Computed values

When Ba2CuSi2O7 in P-421m (at 6 GPa) is calculated with GGA-PBEsol, the largest atomic spin magnetic moment is 0.616 μ_B. We ran PBEsol+SOC on Mg4O5V in I4/m, #87 (parallel magnetic moments) and found that its largest atomic spin magnetic moment is 2.540 μ_B and its largest absolute orbital contribution to an atom's magnetic moment is 0.031 μ_B. We ran HSE on BaMnO8Sb2 in C2/m, #12 (parallel magnetic moments) and found that its largest atomic spin magnetic moment is 2.935 μ_B. We ran HSE on BaNiO8Te2 in R-3, #148 (two-up, one-down spin sequence) and found that its largest atomic spin magnetic moment is 1.690 μ_B and its energy measured from the state obtained with initially parallel spins is 0.578 meV per Ni atom. We ran revM11 on CrMg2N4Ta in P2/m, #10 and found that its largest atomic spin magnetic moment is 2.921 μ_B. We ran HSEsol on Mn2NbTe6 in C2/m, #12 (-0.8% isotropic strain within the (010) plane) and found that its largest atomic spin magnetic moment is 3.919 μ_B. We ran HSE on IrLi5O4 in C2/m, #12 and found that its largest atomic spin magnetic moment is 1.463 μ_B. We ran BLYP on spinel cadmium chromium sulfide and found that its largest atomic spin magnetic moment is 3.000 μ_B. Measurements on it find an ordered moment of 3 μB (normal cubic spinel, single crystal, for Cr, 2 K, SQUID magnetometry). We ran r2SCAN+SOC on AuCr2Se4 in Fd-3m, #227 (parallel magnetic moments) and found that its largest atomic spin magnetic moment is 3.062 μ_B and its largest absolute orbital contribution to an atom's magnetic moment is 0.029 μ_B. When BiMnPd5 in P4/mmm, #123 (two-up, one-down spin sequence) is calculated with optB86b-vdW, the largest atomic spin magnetic moment is 3.935 μ_B. When CrCs2F5 in P4/mmm, #123 is calculated with GGA-PBEsol, the largest atomic spin magnetic moment is 2.768 μ_B. When gamma-manganese sulfide (under 3 GPa) is calculated with HSE (remark: not the ground state), the largest atomic spin magnetic moment is 4.490 μ_B. In experiments on MnS (wurtzite, P63mc) at ambient pressure, the ordered moment is 5 μB (for Mn). When CoSe2Zn in P-4m2, #115 is calculated with HSE, the largest atomic spin magnetic moment is 2.523 μ_B. We ran r²SCAN on Co2PdSiO4 in Fmm2 (+1.5% biaxial strain in the (001) plane) and found that its largest atomic spin magnetic moment is 2.545 μ_B, its strain energy Es is 2.281 meV/atom and its mean in-plane stress σ∥ (positive = tensile) is 2.141 GPa. When cubic potassium manganese chloride (-1% isotropic strain within the (111) plane) is calculated with HISS, the largest atomic spin magnetic moment is 4.603 μ_B, the strain energy Es is 0.990 meV/atom and the mean in-plane stress σ∥ (positive = tensile) is -0.623 GPa. Experimentally, unstrained KMnCl3 (β, Pnma) has an ordered moment of 3.78 μB (for Mn, spiral magnetic structure). When C14H16Cu2N8S4 in P-1, #2 (under 1 GPa) is calculated with HLE16, the largest atomic spin magnetic moment is 0.330 μ_B. When Sc3FeSe6 in R-3 is calculated with HSE03 (remark: doubtful: the run may have ended in a false, metastable or unconverged electronic or spin state), the largest atomic spin magnetic moment is 3.885 μ_B. When Cr2I2OTe in Pmmn, #59 (under 1 GPa) is calculated with HSE12, the largest atomic spin magnetic moment is 2.871 μ_B. We ran GGA-PBEsol on HgMn3S4 in Pmm2, #25 (in the Cd3HgS4 lattice) and found that its largest atomic spin magnetic moment is 4.382 μ_B. We ran DFT-LDA on GdKS2 in R-3m, #166 and found that its largest atomic spin magnetic moment is 6.910 μ_B. When O8RhSSe in Cm, #8 (under 8 GPa) is calculated with SCAN+rVV10, the largest atomic spin magnetic moment is 0.528 μ_B. When MgMnO8W2 in P2, #3 (two-up, one-down spin sequence) is calculated with r²SCAN, the largest atomic spin magnetic moment is 4.057 μ_B and the energy relative to the ferromagnetically initialized state is -8.255 meV per Mn atom. We ran TM on Ag2NiPd9 in P4/mmm, #123 (-3% biaxial (001) strain at constant perpendicular cell length) (remark: doubtful: the k-mesh, or the interpolation on it, may be too coarse) and found that its largest atomic spin magnetic moment is 0.880 μ_B. We ran HSE on ClEu2H3 in P-3m1, #164 and found that its largest atomic spin magnetic moment is 6.713 μ_B.